Calculated properties

Crystal  Symmetry  System  measured  Theory  Remark  Result
Pb3HgSTe3  P3m1  -  -  PET-OMat-S (machine-learned potential)  -  elastic constant C44 7.16 GPa
rhombohedral yttrium oxyfluoride  R-3m  initial space group C2/m  density 5.23 g/cm³ (rhombohedral, powder, X-ray density, X-ray diffraction), a = 3.82, c = 18.97 Å  DFT-r2SCAN  -  crystallographic density D_x 5.230 g/cm3; mean NN distance 2.314 angstrom; lattice parameter a 3.797 angstrom; c 18.90 angstrom; minimum nearest-neighbour distance for Y 2.262 angstrom
MnHI  P6_3/mmc  -  -  SevenNet-0 (machine-learned potential)  without LO-TO splitting  highest-frequency Γ mode without LO–TO splitting 2060 1/cm
half-Heusler titanium cobalt antimonide  -  under biaxial strain of +2.4% in the (111) plane  unstrained TiCoSb (half-Heusler, F-43m): highest zone-centre phonon 264 cm⁻¹ (300 K, Raman spectroscopy)  DFT-PBE  without LO-TO splitting  highest-frequency Γ mode without LO–TO splitting 249 1/cm
intermetallic MgSc4CdAl2  R-3m  -  -  PET-OMat-S (machine-learned potential)  -  Hill-averaged shear modulus G_H 37.55 GPa; VRH-averaged elastic modulus E 94.96 GPa; elastic constant C11 144.0 GPa; elastic constant C12 38.72 GPa; elastic constant C13 18.92 GPa; elastic constant C33 163.2 GPa
barium scandium tantalum oxide Ba2ScTaO6  Pmm2  under biaxial strain of -1% in the (010) plane  -  DFT-PBEsol  -  distance from oxygen to the furthest atom in its first coordination sphere 2.207 angstrom; out-of-plane strain ε_⊥ for the (010) orientation 0.625 %
PbSi  P63mc  -  -  RPBE  doubtful  density of states within about 0.2 eV of the Fermi energy 0.051 states/eV per atom
L11 PtCu  -  (0001) biaxial strain, ε_∥ = +2%, ε_⊥ = 0  -  DFT-PBEsol  -  density of states within about 0.2 eV of the Fermi energy 0.489 states/eV per atom; average Fermi velocity 6.572 10⁵ m/s
sodium dysprosium palladium oxide NaDyPd6O8  Pm-3  -  -  DFT-PBEsol  -  formation enthalpy -1.19 eV atom⁻¹
tungsten niobium oxide WNbO4  Cmmm  under biaxial strain of +1.5% in the (001) plane  -  DFT-PBEsol  -  computed band gap E_g 0.00 eV
SiO2  I-4  -1.5% biaxial strain in the (110) plane  -  non-SCC DFTB (tight binding)  doubtful  energy difference ΔE with respect to the unstrained lattice 1.376 meV/atom; mean in-plane stress σ_∥ (positive = tensile) -0.949 GPa
ordered WS0.25Se1.75  Pm  under biaxial strain of +1% in the (001) plane  -  GFN1-xTB (tight binding)  doubtful  electron effective mass m* 0.65 m₀
Mg2TiO4  P4122  -  -  rigid-ion Morse (force field)  -  atomic volume 11.0 Å^3/atom
intermetallic ScYOsMg  F-43m  -  -  PET-MAD-S 1.6 (machine-learned potential)  -  longitudinal wave velocity of the polycrystalline aggregate 4.280 km s⁻¹; shear sound speed (polycrystalline) 2.114 km s⁻¹; Debye temperature from elastic wave velocities 258.7 K
anatase (titania)  -  anatase polymorph as input  smallest direct gap 3.98 eV (anatase, experiment quoted from earlier work)  DFT-r2SCAN  -  computed smallest valence-to-conduction band gap at the same k-point 2.877 eV
ordered Ta0.25Nb0.75C  C2/m  -  -  DFT-PBE  -  density of states within about 0.2 eV of the Fermi energy 0.358 states/eV per atom